Computed values

Calculations on a free-standing 2D crystal of lead bromide (PbBr2) (R-3m) (layer count 1) with HSE06 yield an ionisation energy of 7.75 eV. With r2SCAN, we obtain for W2Se3S (Cm) an average electron effective mass of 0.55 m_e. With PBE, we obtain for VMnAlB2 (Amm2) (remark: doubtful: it includes the strain energy of another functional's geometry) a formation energy per atom of -0.53 eV atom⁻¹. With PBEsol, we obtain for Mg2Pt3O8 (R-3m) a single-crystal elastic constant C13 of 85.90 GPa, a single-crystal elastic constant C33 of 222.8 GPa, a single-crystal elastic constant C44 of 18.74 GPa, an isotropic Poisson ratio (VRH) of 0.361, a v_L (polycrystal) of 4.888 km s⁻¹ and a transverse elastic wave velocity in the polycrystal of 2.277 km s⁻¹. Calculations on niobium dioxide (NbO2) (Fddd) with revPBE yield a volume per atom of 12.2 Å^3/atom. Experimentally, NbO2 (I41/a) has a volume of 11.71 Å³/atom (diffraction). Calculations on a free-standing 2D crystal of SnGeTe2Se2 with MS2 yield a N(E) within ~0.4 eV of E_F of 0.355 states/eV per atom. With PBEsol, we obtain for Li substituting for Ni in Co2NiSi6 (P-3m1) (1 in 4) a ΔE_sub of 2.73 eV. Calculations on HgCd2S2Se (P3m1) with PBE+D4 yield a formation energy per atom of -0.49 eV atom⁻¹. With r2SCAN, we obtain for HfZrGe2O8 (I-4) (remark: doubtful: it includes the strain energy of another functional's geometry) a formation energy per atom of -2.86 eV atom⁻¹. Calculations on VNbC2 (P-6) with PBEsol yield a N(E) within ~0.4 eV of E_F of 0.532 states/eV per atom. Calculations on a free-standing 2D crystal of BiInSb2Te6 (Cm) (layer count 1) with PBE+D3(BJ) yield a computed direct gap E_g,dir of 0.810 eV. With LDA, we obtain for Ge_B in a sheet of AlBN2 (1 out of 8) a ΔE_sub of 3.37 eV. Calculations on W_Mo (q = 0) (site 1 of 2) in ordered W0.2Mo0.8C (Amm2) (30-atom supercell, elemental reference states) with r2SCAN (remark: doubtful: it includes the strain energy of another functional's geometry) yield a formation energy of -0.02 eV. With RPBE, we obtain for the (11-20) surface plane of wurtzite aluminum antimonide (13.1-Å-thick slab) an ionisation energy of 4.82 eV. Measurements on AlSb (F-43m) find an ionisation energy of 5.2 eV. With WC, we obtain for the (110) surface plane of rock-salt lead selenide (Fm-3m) (11.0-Å-thick slab) an ionisation energy of 4.37 eV. With PBEsol, we obtain for MgIn2Sb (Cm) a lattice constant a of 9.522 angstrom, a unit-cell edge length b of 4.098 angstrom, a unit cell dimension c of 5.493 angstrom, a mass density of 6.144 g/cm³, a mean NN distance of 2.959 angstrom and an angle β between the conventional lattice vectors a and c of 108.7 deg.